PBE gives OsO2 (P42/mnm, #136) a total magnetic moment per atom of 0.0 μB/atom.

PBE gives V2ZnC (P63/mmc) a total magnetic moment per atom of 0.0 μB/atom.

HSE06 predicts that KB3O5 (Pmc21) has a total magnetic moment per atom of 0.0 μB/atom.

PBE gives ZrMnP (P-62m, #189) a total magnetic moment per atom of 0.1 μB/atom. Experiment gives ZrMnP (Pnma) a net moment of 0.633 μB/atom (at 50 K, by magnetometry, on a single crystal).

PBE0 gives Tl3ScF6 (P21/c) a total magnetic moment per atom of 0.0 μB/atom.

r2SCAN predicts that CaFe5As3 (P21/m) has a total magnetic moment per atom of 0.4 μB/atom.

r2SCAN predicts that LiBiF6 (P42/m) has a total magnetic moment per atom of 0.0 μB/atom.

r2SCAN+rVV10 gives RbCN (Imm2, #44) a total magnetic moment per atom of 0.0 μB/atom.

r2SCAN+rVV10 predicts that HgSc2Se4 (P-1, #2) has a total magnetic moment per atom of 0.0 μB/atom.

r2SCAN+U gives Ba4Co3O7 (I-43m) a total magnetic moment per atom of 0.0 μB/atom.

r2SCAN predicts that NaTlMnO4 (P-3m1, #164) has a total magnetic moment per atom of 0.1 μB/atom.

r2SCAN predicts that Y2ScB4N (R-3m, #166) has a total magnetic moment per atom of 0.0 μB/atom.